DFT results

- Ga₃LaPd₂ (No. 191), biaxially strained by +2.4% in the (101̄0) plane, cell otherwise fixed: DFT (r2SCAN) N(E) within ~0.2 eV of EF 0.392 states/eV per atom, strain energy 16.72 meV per atom, average in-plane stress (tensile positive) 5.672 GPa
- MnFe4Co2 (Fmm2): MEAM (force field) isotropic shear modulus μ (Hill approximation) 70.14 GPa, Hill-averaged Young's modulus 186.9 GPa
- SnGe5Si2 (P3m1), -0.5% uniaxial strain along [0001]: r2SCAN+D3(BJ) N(E) within ~0.2 eV of EF 0.055 states/eV per atom, strain energy 0.296 meV per atom, uniaxial stress (+ tensile, − compressive) -0.825 GPa
- Fe2Si3 (P-4c2): r2SCAN+rVV10 effective mass of electrons 2.01 mₑ
- HfO₆SnZr (No. 156): MACE-MPA-0 (machine-learned potential) isotropic shear modulus μ (Hill approximation) 94.28 GPa, Hill-averaged Young's modulus 250.3 GPa, C11 374.6 GPa, C12 156.2 GPa, C13 208.4 GPa, C33 289.0 GPa
- hafnium monosilicide (No. 65): DFT-PBEsol lowest zone-centre optic mode frequency (negative when imaginary) 96.65 cm⁻¹
- Al₂HfMgO₆ (No. 155): DFT-PBEsol effective mass of electrons 0.48 mₑ
- VNi3Si8 (Cmmm): rev-vdW-DF2 (remark: doubtful: it includes the strain energy of another functional's geometry) formation enthalpy -0.21 eV per atom
- ordered Sc₀.₅Al₀.₅N (No. 187), with the lattice vectors of InAlN₂: DFT-PBEsol mean nearest-neighbour distance 2.053 Å, mean distance between the scandium site and the 5 closest atoms 2.151 Å
- KTO (No. 221), -1% biaxial strain parallel to (001): PET-OMat-S (machine-learned potential) (remark: without LO-TO splitting) ω_max(Γ) 541 cm⁻¹ [lab value: unstrained KTaO3 (Pm-3m): highest zone-centre phonon 546 cm⁻¹ (single crystal, 300 K, hyper-Raman scattering)]
- CuMo₂ (No. 164): DFT (LDA) N(E) within ~0.4 eV of EF 0.918 states/eV per atom
- AsCaMn₂P (No. 156): DFT-PBE lattice constant a 4.083 Å, c 6.853 Å, theoretical density 4.294 g/cm^3, maximum distance from P to its first-shell neighbors 2.470 Å